DFT results

Within DFT (r2SCAN), a tetragonal Ti2Os4AlSb(2 0 1) slab [P4/mmm, No. 123] is found to have a work function of 4.43 eV.
Within DFT (r2SCAN), SiC [P21] is found to have a cell volume per atom of 10.6 Å³/atom. Experiment gives SiC (R3m) a volume of 10.35 Å³/atom (diffraction).